Calculated properties

Within r2SCAN+D3(BJ), Ag substituting for Bi (3-fold site) in laitakarite (Bi4Se3) (space group R-3m) (1 in 16) is found to have a ΔE$_{sub}$ of 1.34 eV.
Within r2SCAN, a substitutional Pd impurity at the Rh site (PdRh) in Sr$_3$SmRhO$_6$ (space group R$\bar{3}$c, rhombohedral) (1 of 4 replaced) is found to have a net magnetic moment of the simulation cell (spin only) of 13 μB and a largest single-site spin moment (m$_{max}$) of 4.973 μB.
Li$_3$In$_2$ (space group R$\bar{3}$m, rhombohedral) was studied in r2SCAN (remark: doubtful: it includes the strain energy of another functional's geometry), where its formation energy equals -0.38 eV atom⁻¹. Experiment gives it a formation enthalpy of -130.5 kJ/mol (298 K, solution calorimetry in liquid tin).
a KAg$_2$SbSe$_4$(100) slab (space group I$\bar{4}$2m, tetragonal) (17.5 Å thick film) was studied in HSE06 (remark: doubtful: the cells may differ in a second way, such as a distortion that only some of them made, so their differences needn't come from the stated change), where its surface energy per unit area equals 0.13 J/m2.
A substitutional Zr impurity at the La site (ZrLa) in SrLaNiO$_4$ (space group Cmcm, orthorhombic) (1 of 4 replaced) was studied in r2SCAN (remark: doubtful), where its ΔE$_{sub}$ equals -0.82 eV.
Within HSE06, a neutral vacant Cs site (VCs) in Cs$_2$Ag$_2$HfSe$_4$ (space group C222, orthorhombic) (36 atoms per supercell, pure elements as reference) (remark: doubtful: it includes the strain energy of another functional's geometry) is found to have a defect formation enthalpy ΔH$_f$ of 3.42 eV.
Within r2SCAN, a Cu$_6$Zn$_5$Ge(001) slab (space group P2/m, monoclinic) (19.1 Å thick film) is found to have a surface energy per unit area of 1.19 J/m2.
Hf$_2$TaS$_3$Te$_3$ (space group Cm, monoclinic) was studied in HSE06+D3(BJ) (remark: doubtful: it includes the strain energy of another functional's geometry), where its formation energy equals -1.17 eV atom⁻¹.
A neutral vacant O site (VO) in Ba$_4$PtO$_6$ (space group R$\bar{3}$c, rhombohedral) (44 atoms per supercell, pure elements as reference) was studied in r2SCAN+D3(BJ), where its defect formation enthalpy ΔH$_f$ equals 3.07 eV.
Within optB88-vdW, Si substituting for Ge in stannite Cu2ZnGeS4 (space group I-42m) (1 in 5) (remark: doubtful: it includes the strain energy of another functional's geometry) is found to have a ΔE$_{sub}$ of -0.92 eV.
Ti substituting for Hf (site 1 of 2) in Hf2TaNb3N6 (space group P3m1) (1 in 8) was studied in r2SCAN, where its lattice parameter a equals 3.012 Å, its c equals 16.59 Å, its ⟨d⟩ from the doped site to its 6 NNs equals 2.201 Å and its relative change in volume per atom equals -0.719 %.
Bi substituting for Ti in NiAs-type TiSe (space group P63/mmc) (1 in 18) was studied in r2SCAN, where its lattice parameter a equals 3.490 Å, its c equals 6.803 Å, its ⟨d⟩ from the doped site to its 6 NNs equals 2.810 Å and its relative change in volume per atom equals 4.608 %.
Within MS1, a ZnVO$_3$(001) slab (space group P$\bar{1}$, triclinic) (19.9 Å thick film) is found to have a calculated VBM–CBM gap of 1.22 eV.
a Gd$_2$AgZn(110) slab (space group P4/mmm, tetragonal) (7.6 Å thick film) was studied in PBEsol, where its surface energy per unit area equals 1.11 J/m2.
Within r2SCAN, a neutral O vacancy in CdSb2O6 (space group P-31m) (27-atom cell, from the pure elements) (remark: doubtful: it includes the strain energy of another functional's geometry) is found to have a defect formation enthalpy ΔH$_f$ of 3.90 eV.
Within PBEsol, YbCuSb (space group Cmc21) (remark: doubtful) is found to have a density of states within about 0.4 eV of the Fermi energy of 3.792 states/eV per atom.
Within r2SCAN, MgCuInTe3 (space group Cm) is found to have a formation energy of -0.58 eV atom⁻¹.
a PdTe$_5$(100) slab (space group P2/m, monoclinic) (10.2 Å thick film) was studied in PBEsol, where its density of states within about 0.2 eV of the Fermi energy equals 0.590 states/eV per atom.
Within PBEsol, Cl substituting for As in chalcopyrite ZnGeAs2 (space group I-42d) (1 in 16) (remark: doubtful) is found to have a ΔE$_{sub}$ of 0.63 eV.
A substitutional Fe impurity at the Cu site (FeCu) in SrCu$_2$O$_2$ (space group I4$_1$/amd, tetragonal) (1 of 12 replaced) was studied in HSE06, where its calculated largest energy gap near the Fermi level equals 1.704 eV, its calculated HOMO-LUMO energy gap ΔE$_{HL}$ equals 1.704 eV, its net magnetic moment of the simulation cell (spin only) equals 3 μB and its largest single-site spin moment (m$_{max}$) equals 2.833 μB. Experimentally, undoped SrCu2O2 (I41/amd) has a band gap of 3.3 eV (298 K).
Within LDA, Fe$_3$Ni$_7$ (space group C2/m, monoclinic) (remark: doubtful: it includes the strain energy of another functional's geometry) is found to have a formation energy of -0.02 eV atom⁻¹.
The neutral O self-interstitial (O$_{\mathrm{i}}$) in Y$_3$O (space group P6$_3$22, hexagonal) (supercell size: 24 atoms) was studied in HISS, where its density of states within about 0.4 eV of the Fermi energy equals 0.838 states/eV per atom.
Sb$_2$Te$_3$ (space group P$\bar{3}$m1, trigonal) was studied in SCAN+rVV10, where its atomic volume equals 33.3 A^3/atom. In experiments on Sb2Te3 (R-3m), the volume is 31.24 Å³/atom (diffraction).
Within PBEsol, a W$_2$MoVO$_8$(010) slab (space group Cmm2, orthorhombic) (10.2 Å thick film) is found to have a magnetic moment per atom of 0.05 μ_B/atom.
MnFe$_3$Co$_3$ (space group Fmm2, orthorhombic) was studied in MS1, where its density of states within about 0.4 eV of the Fermi energy equals 0.649 states/eV per atom, its spin polarization around the Fermi energy equals -12.36 % and its largest single-site spin moment (m$_{max}$) equals 2.633 μB.
A neutral S vacancy (site 1 of 3) in W3MoS3Te5 (space group P1) (24-atom cell) was studied in rVV10, where its calculated largest energy gap near the Fermi level equals 0.299 eV and its calculated HOMO-LUMO energy gap ΔE$_{HL}$ equals 0.299 eV.
Within PBEsol, the (010) Li2UBr6 surface (space group C2/m) (11.7 Å film) (remark: doubtful: the run may have ended in a false, metastable or unconverged electronic or spin state) is found to have an electron affinity (EA) of 4.78 eV.
Within r2SCAN, a Ta$_2$NbW$_5$(100) slab (space group I4/mmm, tetragonal) (4.5 Å thick film) is found to have a mean nearest-neighbour (NN) spacing of 2.638 Å, a slab thickness between the outermost nuclei of 2.539 Å and a smallest interatomic separation of 2.566 Å.
A substitutional Ni impurity at the Fe site (NiFe) in D019 Fe$_3$Ge (space group P6$_3$/mmc, hexagonal) (5.56% Ni doping) was studied in PBEsol, where its density of states within about 0.4 eV of the Fermi energy equals 0.872 states/eV per atom, its spin polarization around the Fermi energy equals -25.20 %, its net magnetic moment of the simulation cell (spin only) equals 35.13 μB and its largest single-site spin moment (m$_{max}$) equals 2.149 μB.
a Ca$_3$FeN$_3$(110) slab (space group Cmcm, orthorhombic) (12.8 Å thick film) was studied in vdW-DF-cx, where its density of states within about 0.2 eV of the Fermi energy equals 0.362 states/eV per atom, its spin polarization around the Fermi energy equals 20.09 % and its largest single-site spin moment (m$_{max}$) equals 2.188 μB.
Neutral N on the Ag site in AgCN4H4 (space group P-1) (40-atom cell) was studied in rVV10, where its net magnetic moment of the simulation cell (spin only) equals 2 μB.
Within PBEsol, a substitutional Mn impurity at the Cu site (MnCu) (site 2 of 2) in Rb$_2$Cu$_2$TiTe$_4$ (space group C222, orthorhombic) (1 of 8 replaced) is found to have a net magnetic moment of the simulation cell (spin only) of 4 μB and a largest single-site spin moment (m$_{max}$) of 3.656 μB.